Simulation summary

[PBEsol] post-perovskite sodium magnesium fluoride, started as Cmc21: bulk modulus = 65 GPa [measured: bulk modulus 54 GPa (powder, high-pressure XRD equation of state extrapolated to zero pressure)]
[PET-OMAD-S+D3(BJ) (machine-learned potential)] Li₈HfO₆ in R-3, +1.2% biaxial strain in the (11-20) plane: volume per atom = 8.5 Å^3/atom
[PBEsol] WTaS₄ in Pm, on the lattice of WReS4: density of electronic states g(E) within roughly 0.4 eV on either side of the Fermi level = 0.420 states/eV per atom
[PBEsol] HfSn₃S₈ in R-3m, +0.5% biaxial strain in the (0001) plane: volume per atom = 23.1 Å^3/atom
[r²SCAN] In3Ga2P2As3 in R3m: a-axis length = 4.134 Å, lattice constant c = 50.90 Å, D_calc = 5.095 g cm⁻³, nearest-neighbor distance averaged over all atoms = 2.497 Å, shortest Ga–neighbor distance in the first coordination shell = 2.444 Å, d_max from Ga to its first coordination shell = 2.509 Å
[PBEsol] CrB-type nickel monoboride, -1.5% uniaxial strain along [001]: volume per atom = 7.8 Å^3/atom [measured: unstrained NiB (Cmcm): volume 8.02 Å³/atom (diffraction)]
[MACE-MPA-0+D3(BJ) (machine-learned potential)] Sb2SSeTe in R3m, +0.75% biaxial strain in the (0001) plane: ΔE vs. the undeformed cell = 0.582 meV/atom, average in-plane stress (σ_xx + σ_yy)/2 (tensile > 0) = 0.462 GPa
[PBE+D3] zinc-blende InSb in F-43m (remark: without LO-TO splitting): maximum zone-center phonon frequency (no LO-TO splitting) = 170 cm⁻¹ [measured: highest zone-centre phonon 179.5 cm⁻¹ (300 K, THz-TDS and far-FTIR reflectivity)]
[PBE+D3(BJ)] LiICl2 in R-3m, at 3 GPa: a-axis length = 6.101 Å, lattice constant c = 9.568 Å, D_calc = 3.307 g cm⁻³, nearest-neighbor distance averaged over all atoms = 2.327 Å, shortest Li–neighbor distance in the first coordination shell = 2.262 Å, d_max from Li to its first coordination shell = 2.262 Å
[rigid-ion Morse (force field)] delafossite ScCuO₂ in R-3m, at 1.5 GPa: volume per atom = 12.6 Å^3/atom [measured: ScCuO2 (R-3m) at ambient pressure: volume 12.75 Å³/atom (diffraction)]
[revPBE] Nb2S3Se, sheet: density of electronic states g(E) within roughly 0.2 eV on either side of the Fermi level = 0.825 states/eV per atom
[PBEsol] InGa3Al2P6 in R3: elastic stiffness constant C13 = 39.79 GPa, elastic stiffness constant C33 = 173.2 GPa, elastic stiffness constant C44 = 36.52 GPa
[SevenNet-l3i5 (machine-learned potential)] Ni₂Zn₂BiAs in P4mm (remark: doubtful: it relaxed to a cell whose proportions differ from the given one's by over 8%; without LO-TO splitting): maximum zone-center phonon frequency (no LO-TO splitting) = 230 cm⁻¹
[r2SCAN+rVV10] Sn₄PtSe₁₀ in P-3m1, +3% uniaxial strain along [11-20]: volume per atom = 25.5 Å^3/atom
[PBE] Ni₁₆Cd₆Ge₇ in Fm-3m: volume per atom = 13.5 Å^3/atom
[LDA] MoSeTe, 2D sheet, +1.5% biaxial strain in its plane (remark: doubtful): ionization energy = 5.82 eV
[LDA] NiAuAg₆In₄ in Cm: density of electronic states g(E) within roughly 0.4 eV on either side of the Fermi level = 0.339 states/eV per atom
[r²SCAN] ordered In₀.₅Ga₀.₅S₀.₅Te₀.₅ in Fmmm, at 4 GPa: calculated VBM–CBM gap = 0.00 eV
[GFN1-xTB (tight binding)] ordered Sn₀.₂₅Si₀.₂₅Ge₀.₅ in R3m, +2% biaxial strain in the (0001) plane: volume per atom = 26.0 Å^3/atom
[SevenNet-l3i5+D3(BJ) (machine-learned potential)] HfZr3S8 in P-42m, at 6 GPa: volume per atom = 19.4 Å^3/atom
[BLYP] CoNi₂B₃ in Cmcm: density of electronic states g(E) within roughly 0.4 eV on either side of the Fermi level = 0.448 states/eV per atom, energy relative to the Amm2 ordering = 0.991 meV/atom
[SevenNet-0 (machine-learned potential)] Ca₂TlTaO₆ in P4/mmm (remark: without LO-TO splitting): maximum zone-center phonon frequency (no LO-TO splitting) = 803 cm⁻¹
[PBEsol] GaAl₂PAs₂ in P3m1, +1% uniaxial strain along [0001] (remark: doubtful): one-third of the trace of the high-frequency dielectric tensor = 10.34, directionally averaged long-wavelength refractive index = 3.216
[PET-MAD-S 1.6 (machine-learned potential)] ordered Sc₀.₈Al₀.₂N in Immm, +0.8% biaxial strain in the (010) plane: ΔE vs. the undeformed cell = 2.019 meV/atom, average in-plane stress (σ_xx + σ_yy)/2 (tensile > 0) = 3.656 GPa